Q: What does DFT-PBE give for ordered In0.75Ga0.25P0.25As0.75 in Pm, #6?
A: The volume is 27 Å³ per atom.

Q: What does DFT (LDA) give for a 2D slab of SnSSe?
A: The mean in-plane Young's modulus of the sheet is 67.92 N/m.

Q: What does PET-OMat-S (machine-learned potential) give for ordered Sn0.0625Si0.4375Ge0.5 in P-4m2, #115 (at a pressure of 6 GPa)?
A: The volume is 21 Å³ per atom.

Q: What does PBE+D3(BJ) give for ScSbSe2Te in R3m, #160?
A: The volume is 26 Å³ per atom.

Q: What does DFT-PBE give for ordered Sn0.5Si0.5O2 in C2, #5 (at a pressure of 3 GPa)?
A: The lattice constant a is 5.013 Å, the lattice constant b is 9.223 Å, the lattice constant c is 8.483 Å, the density is 3.570 g/cm³, the mean distance to the nearest neighbour is 1.703 Å and the shortest distance from Si to its first shell of neighbours is 1.617 Å.

Q: What does DFT-r2SCAN give for ordered Ga0.75Al0.25P in Cm, #8 ((010) biaxial strain, ε∥ = +2%, ε⊥ = 0)?
A: The mean distance to the nearest neighbour is 2.385 Å, the shortest distance from Ga to its first shell of neighbours is 2.385 Å and the longest distance from Ga to its first shell of neighbours is 2.404 Å.

Task: estimate the rev-vdW-DF2 result for Ga2B2N3P in Pmm2, #25.
Answer: theoretical band gap 0.0 eV

Task: estimate the DFT-PBE result for Mn2Pt3C in P4332.
Answer: net magnetic moment 0.0 μB per atom

Task: estimate the PW91 result for PdFe in Pm-3m, #221 (in the CoFe lattice).
Answer: net magnetic moment 1.5 μB per atom
Experimentally, unstrained Fe0.5Pd0.5 (alloy, Fm-3m) has a saturation moment per atom of 1.604 μB.

Q: What does DFT-r2SCAN give for MnAsO4F in Pnma, #62?
A: The theoretical gap between filled and empty bands at the mesh's k-points, which can be wider than the band gap (0 if under 0.1 eV) is 0.14 eV.

Q: What does DFT-PBE give for ordered Sn0.2Si0.8C in P3m1, #156 (+2% strain along [0001], no Poisson relaxation)?
A: The energy relative to the unstrained cell is 6.539 meV/atom and the uniaxial stress, positive in tension is 8.925 GPa.

Task: estimate the revTPSS result for NbP in I41md, #109 (remark: doubtful: it includes the strain energy of another functional's geometry).
Answer: formation energy -1.1 eV per atom

Task: estimate the MACE-MPA-0 (machine-learned potential) result for TaCrC2 in P-6m2, #187.
Answer: lowest optical phonon at the zone centre (negative if imaginary) 149.8 cm⁻¹

Task: estimate the DFT-PBEsol result for TeSe in P4/mmm, #123 (-1.5% [110] uniaxial strain).
Answer: lattice constant a 4.184 Å, lattice constant c 2.987 Å, density 6.563 g/cm³, mean distance to the nearest neighbour 2.920 Å, shortest distance from Te to its first shell of neighbours 2.920 Å and longest distance from Te to its first shell of neighbours 2.997 Å

Task: estimate the SevenNet-0 (machine-learned potential) result for WRu in P-6m2.
Answer: volume 15 Å³ per atom

Q: What does DFT-PBEsol give for CaLa2TiO6 in P21/c, #14?
A: The volume is 13 Å³ per atom.